DFT results

Q: What does DFT (PBEsol) give for GaAl5N6 (P3m1)?
A: The a-axis lattice constant is 3.126 Å and the cell length c is 15.08 Å.

Q: What does DFT (PBE) give for the (11-20) surface of Cd2HgS2Se (P3m1) (6.4 Å film)?
A: The EA is 4.4 eV.

Task: estimate the HSEsol result for a sheet of Sb2Se2Te (R-3m) (2 layers).
Answer: EA 4.7 eV

Experimentally, InGaO3 (P63/mmc) has a volume of 11.42 Å³/atom (diffraction).
Q: What does PET-OMAD-S (machine-learned potential) give for InGaO3 (R-3)?
A: The volume is 11 Å^3/atom.

Experiment gives In2O3 (Ia-3) an electron affinity of 4.5 eV.
Q: What does revPBE give for the (0001) surface of corundum-type In2O3 (R-3c) (9.8 Å film)?
A: The EA is 4.6 eV.

Q: What does DFT (PBEsol) give for the (010) surface of YSc2InN4 (C2/m) (8.2 Å film)?
A: The ionization energy is 3.5 eV.

Measurements on ZnSe (F-43m) find an electron affinity of 4.09 eV (approximate value).
Task: estimate the HSE06@PBE result for a sheet of ZnSe (P4/nmm) (number of layers: 4).
Answer: EA 3.6 eV

Q: What does PW91 give for ScGaN2(11-20) (P3m1) (6.7 Å thick layer)?
A: The EA is 2.5 eV.

Task: estimate the DFT (PBEsol) result for the (11-20) surface of ScInN2 (R-3m) (9.9 Å film).
Answer: EA 3.9 eV

Q: What does MACE-MPA-0 (machine-learned potential) give for Re2WO9 (P-3m1)?
A: The transverse sound velocity vt of the polycrystalline aggregate is 4.046 km s⁻¹ and the elastic Debye temperature θD is 558.3 K.

Q: What does DFT-LDA give for WTiRu2O8 (Cmm2)?
A: The near-Fermi-level density of states (DOS, window half-width ≈ 0.4 eV) is 0.376 states/eV per atom.

Q: What does DFT (r2SCAN) give for AgCu4Al5(010) (Cm) (4.1 Å thick layer) (remark: doubtful: it includes the strain energy of another functional's geometry)?
A: The surface energy σ is 1.3 J/m2.

Task: estimate the PET-MAD-S 1.6 (machine-learned potential) result for beta-Ge3N4(0001) (7.8 Å thick layer).
Answer: surface energy σ 2.3 J/m2

In the lab, NaMnF4 (P21/c) shows a = 5.736, b = 4.892, c = 5.748 Å (single crystal, single-crystal X-ray diffraction, on the paper's own axes).
Q: What does DFT (PBE) give for NaMnF4 (P21/c)?
A: The a-axis lattice constant is 5.838 Å, the unit-cell edge length b is 5.004 Å, the cell length c is 5.929 Å, the crystal density is 3.119 g/cm³, the mean NN distance is 1.942 Å and the β (conventional cell) is 108.9 degrees.

Task: estimate the DFT (PBEsol) result for V2C(10-10) (P-3m1) (9.9 Å thick layer).
Answer: surface energy σ 3.6 J/m2

Q: What does DFT (PBEsol) give for a neutral H monovacancy in Sr2AsH (P4/mmm) (32-site supercell)?
A: The mean outward relaxation of the nearest neighbours around the defect is 0.085 Å and the maximum host-atom displacement is 0.085 Å.

Task: estimate the DFT (PBEsol) result for the (010) surface of NaLiS2 (C2/m) (4.6 Å film).
Answer: ionization energy 5.2 eV

Task: estimate the DFT (PBEsol) result for the (11-20) surface of InAlO3 (R3m) (11.4 Å film).
Answer: surface energy σ 1.4 J/m2

Q: What does PET-MAD-S 1.6 (machine-learned potential) give for ilmenite-type ZnGeO3 (R-3)?
A: The volume is 10 Å^3/atom.

Q: What does r2SCAN+D3(BJ) give for SnSiGe2S4Se4 (Pm)?
A: The a-axis lattice constant is 6.134 Å, the unit-cell edge length b is 3.527 Å and the cell length c is 12.08 Å.

Task: estimate the DFT (PBEsol) result for a neutral Mn monovacancy in Mn3Ge (P63/mmc) (24-site supercell).
Answer: mean outward relaxation of the nearest neighbours around the defect -0.015 Å and maximum host-atom displacement 0.072 Å

Task: estimate the optB88-vdW result for orthorhombic BaI2(010) (Pnma) (10.9 Å thick layer).
Answer: ionization energy 6.6 eV

Task: estimate the DFT (PBEsol) result for HfFeSi(010) (Pnma) (7.9 Å thick layer) (remark: doubtful).
Answer: work function φ 4.5 eV

Q: What does DFT (PBE) give for the (100) surface of Zn5S2Se2Te (I-4m2) (4.0 Å film)?
A: The surface energy σ is 0.2 J/m2.

Task: estimate the PET-OMat-S (machine-learned potential) result for RuCuAl2 (P4/mmm).
Answer: volume 13 Å^3/atom

As measured, CsI (Pm-3m) has a band gap of 6.0 eV (approximate, undoped).
Q: What does PBE0@PBE give for the (110) surface of CsCl-type CsI (Pm-3m) (15.9 Å film)?
A: The calculated smallest valence-to-conduction band gap at the same k-point is 5.170 eV.

Task: estimate the PBE+D3(BJ) result for HfSnS2Se2 (P2/m).
Answer: frequency of the lowest Γ-point optical mode (negative values denote imaginary frequencies) 40.54 1/cm

Experimentally, La3GaBr3 (Pm-3m) has a = 6.075 Å (diffraction).
Task: estimate the DFT (PBE) result for La3GaBr3 (Pm-3m).
Answer: a-axis lattice constant 6.143 Å

Task: estimate the DFT (r2SCAN) result for the (100) surface of FeCoB2 (I-4m2) (4.4 Å film) (remark: doubtful).
Answer: work function φ 4.8 eV

Experiment gives bulk GaAs (cubic, F-43m) a band gap of 1.4 eV (298 K).
Task: estimate the hybrid DFT (HSE06) result for SC16 GaAs(110) (Pa-3) (7.3 Å thick layer) (remark: doubtful: the cells may differ in a second way, such as a distortion that only some of them made, so their differences needn't come from the stated change).
Answer: calculated smallest valence-to-conduction band gap at the same k-point 1.226 eV

Q: What does RPBE+D3 give for InGaNSb (P3m1) (remark: doubtful)?
A: The mean magnitude of the group velocity on the Fermi surface is 4.332 10⁵ m/s.

Task: estimate the DFT (PBEsol) result for FePtNi2(110) (Pmmm) (8.4 Å thick layer).
Answer: surface energy σ 2.1 J/m2